Task: estimate the rigid-ion Morse (force field) result for ordered Zn₂Sn₀.₅Si₀.₅O₄ (F4̄3m, #216).
Answer: average volume per atom 10.5 Å3/atom

Q: What does DFT-r2SCAN give for Al₄CuPt (R3̄m, #166)?
A: The average volume per atom is 16.5 Å3/atom.

Task: estimate the AM05 result for AlBP₂ (P4̄m2, #115).
Answer: average volume per atom 15.9 Å3/atom

Task: estimate the DFT-PBE result for ordered In₀.₈Al₀.₂Sb₀.₂As₀.₈ (P1, #1).
Answer: average volume per atom 29.5 Å3/atom

Task: estimate the PET-OMat-S (machine-learned potential) result for As₂BaNi₂ (C2/m, #12).
Answer: average volume per atom 20.4 Å3/atom

Q: What does PET-MAD-S 1.6 (machine-learned potential) give for InN₃Sc₂ (Immm, #71)?
A: The average volume per atom is 11.8 Å3/atom.

Task: estimate the PET-OMAD-S (machine-learned potential) result for CTiW (P3m1, #156).
Answer: average volume per atom 12.3 Å3/atom

Q: What does MACE-MPA-0 (machine-learned potential) give for LuNbO₄ (I4₁/amd, #141)?
A: The average volume per atom is 14.4 Å3/atom.

Task: estimate the DFT-PBE result for Cd3ZnSe3S (Pm).
Answer: average volume per atom 27.1 Å3/atom

Task: estimate the SevenNet-0 (machine-learned potential) result for SeZn.
Answer: average volume per atom 23.6 Å3/atom
In the lab, it shows a volume of 22.76 Å³/atom (diffraction).

Task: estimate the DFT-PBE result for Sn2GeSiO8 (Pmmm).
Answer: average volume per atom 10.7 Å3/atom

Q: What does DFT-PBE give for ordered In₀.₂₅Sc₀.₇₅N (Pmm2, #25)?
A: The average volume per atom is 14.0 Å3/atom.